r²SCAN gives AgMnTiSe4 (Imma) a formation energy of -0.8 eV/atom. PBEsol gives ordered Rb1.5Na0.5AuSb (Pm) a density of 5.643 g/cm³, a mean distance to the nearest neighbour of 3.082 Å, a lattice constant a of 6.334 Å, a lattice constant b of 6.461 Å, a lattice constant c of 6.899 Å and a β of the conventional cell of 107.1 °. PBEsol predicts that chromium antimonate (CrSbO4) (Cmmm) has a net magnetic moment of 0.5 μB/atom. PBEsol predicts that V5RuGe2 (P-4m2) has a lowest optical phonon at the zone centre (negative if imaginary) of 149.4 cm⁻¹. r²SCAN gives MgInCoCl6 (P312) a density of 3.034 g/cm³, a mean distance to the nearest neighbour of 2.384 Å, a lattice constant a of 6.196 Å, a lattice constant c of 6.763 Å and a mean distance from the Co site to its 6 nearest neighbours of 2.272 Å. PET-OMat-S (machine-learned potential) gives Co5AlSi4 (P4/mmm) a shear modulus (Hill average) of 49.57 GPa, a Young's modulus (Hill average) of 136.8 GPa, an elastic constant C11 of 227.5 GPa, an elastic constant C12 of 165.8 GPa, an elastic constant C13 of 181.0 GPa and an elastic constant C33 of 204.0 GPa. PET-OMat-S (machine-learned potential) predicts that LaInHgS3 (Cmcm) has a formation energy of -1.0 eV/atom. MACE-MPA-0 (machine-learned potential) predicts that In2BiSe (R-3m) (on the lattice of In2BiTe) has an elastic constant C44 of 13.28 GPa, a Poisson's ratio (Hill average) of 0.358, a longitudinal speed of sound in a polycrystal of 2.320 km/s, a transverse speed of sound in a polycrystal of 1.091 km/s and an elastic Debye temperature of 116.4 K. MACE-MPA-0 (machine-learned potential) gives ZrIrGa5 (P4/mmm) (+1% biaxial strain in the (001) plane) an energy relative to the unstrained cell of 1.715 meV/atom and a mean in-plane stress, positive in tension of 1.565 GPa. MACE-MPA-0 (machine-learned potential) gives Ti2GaN (R-3m) an elastic constant C44 of 68.20 GPa, a Poisson's ratio (Hill average) of 0.267, a longitudinal speed of sound in a polycrystal of 6.675 km/s, a transverse speed of sound in a polycrystal of 3.767 km/s and an elastic Debye temperature of 528.8 K. r²SCAN gives delafossite LaCuO2 (-1.6% biaxial strain in the (10-10) plane) a volume of 18 Å³/atom. In experiments on unstrained LaCuO2 (R-3m), the volume is 18.10 Å³/atom (diffraction). MACE-MPA-0 (machine-learned potential) predicts that Sn2TiGe3Se12 (P1) (remark: without LO-TO splitting) has a highest zone-center phonon frequency of 283 cm-1. r²SCAN gives Ni2CuAl4 (I4/mmm) a bulk modulus of 124 GPa. SevenNet-l3i5+D3(BJ) (machine-learned potential) predicts that C7H6IN3O4S2 (P1) has a formation energy of -0.3 eV/atom. MACE-MPA-0 (machine-learned potential) predicts that V2CrRu9 (P4/mmm) has a lowest optical phonon at the zone centre (negative if imaginary) of 90.62 cm⁻¹. HSE06 predicts that Al2SSe2 (Cc) (+0.5% uniaxial strain along [001]) has a lattice constant a of 11.70 Å, a lattice constant b of 6.640 Å, a lattice constant c of 7.388 Å, a density of 3.309 g/cm³, a mean distance to the nearest neighbour of 2.279 Å and a shortest distance from Al to its first shell of neighbours of 2.181 Å.